Simulation summary

We ran PET-MAD-S 1.6+D3(BJ) (machine-learned potential) on LaFBr2 (P63/mmc) and found that its cell volume per atom is 27 Å³ per atom. When BaFe2PAs (I4mm) (ε_[100] = +0.75%, uniaxial) is calculated with MS-PBEl, the cell volume per atom is 19 Å³ per atom. We ran r²SCAN on B5N3P2 (Imm2) and found that its cell volume per atom is 8 Å³ per atom. We ran MACE-MPA-0 (machine-learned potential) on Sr2Bi3 (C2/m) and found that its cell volume per atom is 37 Å³ per atom. In the lab, Sr2Bi3 (Pnna) shows a volume of 35.03 Å³/atom (diffraction). We ran HSE on lithium hexafluoroplumbate(IV) (P-31m) and found that its cell volume per atom is 11 Å³ per atom. When HgGa4Sb4Te (R3m) (ε_[11-20] = +1%, uniaxial) is calculated with GGA-PBEsol, the cell volume per atom is 30 Å³ per atom. When Na2AuF (R-3m) is calculated with HSE, the cell volume per atom is 16 Å³ per atom. We ran PET-OMAD-S (machine-learned potential) on lead diselenide (I4/mcm) (ε_[100] = -1.5%, uniaxial) and found that its cell volume per atom is 26 Å³ per atom. When SrCaSSe (R3m) is calculated with r2SCAN+D3(BJ)-ATM, the cell volume per atom is 26 Å³ per atom. When SrAu5Zn (I-4m2) is calculated with mBEEF, the cell volume per atom is 19 Å³ per atom. We ran r²SCAN on CaMg2Y3Te3Se3 (Cm) and found that its cell volume per atom is 26 Å³ per atom. We ran HSE06+D3(BJ) on Sn2ZrS3Se3 (P3m1) (at p = 2 GPa) and found that its cell volume per atom is 22 Å³ per atom. We ran r²SCAN on orthorhombic gallium sesquiselenide and found that its cell volume per atom is 25 Å³ per atom. Measurements on Ga2Se3 (Cc) find a volume of 24.56 Å³/atom (diffraction). We ran GGA-PBEsol on Ba2SrCa7Zn2 (I4mm) and found that its cell volume per atom is 38 Å³ per atom. When Sc5Nb2O12 (C2/m) (-0.5% biaxial strain in the (100) plane) is calculated with HSE, the cell volume per atom is 11 Å³ per atom. When GaAlB3N5 (R3m) (at p = 20 GPa) is calculated with r²SCAN, the cell volume per atom is 7 Å³ per atom. We ran PET-OMat-S (machine-learned potential) on caesium hexachloroantimonate (R-3) (biaxial ε∥ = +1.2%, (0001) plane) and found that its cell volume per atom is 35 Å³ per atom. When elemental fluorine (I4/m) (at p = 1 GPa) is calculated with PET-OMat-S+D3(BJ) (machine-learned potential), the cell volume per atom is 15 Å³ per atom. We ran HSE on Ti8PbGe3 (Imm2) (at p = 5 GPa) and found that its cell volume per atom is 16 Å³ per atom. We ran PET-OMat-S (machine-learned potential) on HfTiAu2 (P4mm) (at 10 GPa) and found that its cell volume per atom is 17 Å³ per atom. We ran HSE on Sr3GaO (Pm-3m) and found that its cell volume per atom is 27 Å³ per atom. We ran GGA-PBEsol on GaAl2AsSb2 (P3m1) and found that its cell volume per atom is 27 Å³ per atom. We ran OFR2 on TiNbGe (I4/mmm) and found that its cell volume per atom is 17 Å³ per atom. We ran GGA-PBEsol on AuGaSe2 (I-42d) and found that its cell volume per atom is 24 Å³ per atom.